Calculated properties

1. α-BaHfP2O8, uniaxial strain ε = -1.5% along [001]: PBEsol volume 15 Å³ per atom
2. ordered Ti0.5Hf0.5WN2 [Pmm2, orthorhombic]: MACE-MPA-0 (machine-learned potential) volume 10 Å³ per atom
3. Sc4NSe3 [Cmmm]: r2SCAN+D3(BJ) volume 18 Å³ per atom
4. TiCoSi [P-62m]: r²SCAN volume 13 Å³ per atom
5. In-Pt compound In3Pt2 [C2/m, monoclinic]: HSE06 volume 20 Å³ per atom
6. ordered In0.25Al0.25Ga0.5P [Pmm2, orthorhombic]: PBEsol+D3(BJ) volume 21 Å³ per atom
7. AgSnGaF6 [P3]: PBEsol+D3(BJ) (remark: doubtful: this method may have relaxed the cell to another structure than the given one) volume 12 Å³ per atom
8. α-CdP2, uniaxial strain ε = -1.5% along [010]: r2SCAN+D3(BJ) volume 23 Å³ per atom [experiment: unstrained CdP2 (Pna21): volume 23.07 Å³/atom (diffraction)]
9. Ge5C [Imm2, orthorhombic]: PBEsol volume 19 Å³ per atom
10. Sn2TeSe4S2 [C2]: HSE06+D3(BJ) volume 24 Å³ per atom
11. cesium lithium indium chloride (Cs2LiInCl6) [P-3m1, trigonal]: vdW-DF-cx volume 28 Å³ per atom [experiment: Cs2LiInCl6 (R-3m): volume 28.02 Å³/atom (diffraction)]
12. niobium telluride (Nb3Te2) [I4/mmm, tetragonal], under biaxial strain of +2% in the (001) plane: rev-vdW-DF2 volume 24 Å³ per atom
13. Zr-Ta compound Zr5Ta [P-62m, hexagonal]: PET-OMat-S (machine-learned potential) volume 22 Å³ per atom
14. HgBe3S3Se [R3m, rhombohedral], uniaxial strain ε = -1% along [11-20]: r²SCAN volume 18 Å³ per atom
15. MgAg2GeO4 [I-4, tetragonal]: HISS volume 14 Å³ per atom
16. beryllium sulfide (BeS) [R-3m, rhombohedral]: PBEsol+D3(BJ) volume 15 Å³ per atom